Computed values

formula	space group	system	method	remark	ΔE_f [eV atom⁻¹]	lab value
GeSi3Sn2	I-4m2	-	GGA-PBE	doubtful: it includes the strain energy of another functional's geometry	0.15	-
Sn2Si3C4Ge	P3m1	-	GGA-PBEsol	doubtful: it includes the strain energy of another functional's geometry	0.48	-
VSnH	P-6m2	-	revPBE	doubtful: it includes the strain energy of another functional's geometry	0.11	-
ZrTi3O8 (zirconium titanium oxide)	Cmmm	-	r²SCAN	-	-3.39	-
As5Ga3In3Sb	Pm	-	GGA-PBE	-	-0.23	-
PZT 50/50 (Pb2ZrTiO6)	Amm2	-	r²SCAN	-	-2.66	-
Ta2NbVN4 (tantalum niobium vanadium nitride)	Amm2	-	SevenNet-0 (machine-learned potential)	-	-0.97	-
SSe3Sn2	-	two-dimensional crystal	DFT-LDA	-	-0.32	-
NbS2Se2Ta	C2/m	two-dimensional crystal, 1 monolayer	PBE+D3(BJ)	-	-0.86	-
Ge2SbScSe5	P3m1	-	DFT-LDA	doubtful: it includes the strain energy of another functional's geometry	-0.59	-
titanium pyrophosphate (TiP2O7)	Pa-3	-	DFT-LDA	doubtful: it includes the strain energy of another functional's geometry	-2.71	-
berndtite (tin disulfide)	P-3m1	-	DFT-LDA	doubtful: it includes the strain energy of another functional's geometry	-0.50	formation enthalpy = -167 kJ/mol (298 K)
zirconium tetrachloride (ZrCl4)	P2/c	-	PBE+D3(BJ)	-	-1.92	formation enthalpy = -981.7 kJ/mol, or -2.035 eV/atom (powder, reaction calorimetry)
CaPd2Ge2 (calcium palladium germanide)	I4/mmm	-	GGA-PBE	-	-0.70	-
rutile-type silica	-	-	DFT-LDA	-	-3.16	formation enthalpy = -874.4 kJ/mol (stishovite, 298 K)
Bi4BrI3Se4	Pm	-	PET-OMAD-S (machine-learned potential)	-	-0.53	-
As3Br4PPd4	P1	-	GGA-PBEsol	doubtful: it includes the strain energy of another functional's geometry	-0.22	-
Sb2STe2	R3m	-	r2SCAN+rVV10	doubtful: it includes the strain energy of another functional's geometry	-0.15	-
GeSb2Se4	R3m	-	vdW-DF2	-	-0.29	-
1T-tantalum disulfide	P-3m1	two-dimensional crystal, 1 monolayer	MACE-MPA-0 (machine-learned potential)	doubtful: it includes the strain energy of another functional's geometry	-1.03	-
Li2TaNbO6 (lithium tantalum niobium oxide)	R3	-	GGA-PBEsol	-	-2.73	-
Sc3InN4 (scandium indium nitride)	R-3m	-	GGA-PBEsol	-	-1.51	-
HfPt3Se4Te4	P3m1	two-dimensional crystal, 1 monolayer	r²SCAN	doubtful: it includes the strain energy of another functional's geometry	-0.55	-
hafnium silicate (HfSiO4)	P21/c	-	GGA-PBEsol	doubtful: it includes the strain energy of another functional's geometry	-3.07	HfSiO4 (hafnon (zircon structure), I41/amd): formation enthalpy = -2050.6 kJ/mol (298 K, drop solution calorimetry)
AsGa4In6P6Sb3	Pm	-	PET-MAD-S 1.6 (machine-learned potential)	-	-0.30	-
ScAl3O6 (scandium aluminum oxide)	R3	-	GGA-PBE	doubtful: it includes the strain energy of another functional's geometry	-3.05	-
ScIn2N3 (scandium indium nitride)	Cc	-	GGA-PBEsol	doubtful: it includes the strain energy of another functional's geometry	-0.60	-
K2NiF4-type barium orthoplumbate	-	-	PBE+D3(BJ)	doubtful: it includes the strain energy of another functional's geometry	-2.07	-
HfTi3O8 (hafnium titanium oxide)	P3m1	-	MACE-MPA-0 (machine-learned potential)	-	-3.23	-
2H-vanadium ditelluride	-	-	PET-OMat-S (machine-learned potential)	doubtful: it includes the strain energy of another functional's geometry	-0.31	-
In2SeTe	R3m	two-dimensional crystal, 1 monolayer	r2SCAN+rVV10	doubtful: it includes the strain energy of another functional's geometry	-0.47	-
Sn2Pt2S7Se	Cm	sheet, 1 layer	PET-OMat-S+D3(BJ) (machine-learned potential)	-	-0.41	-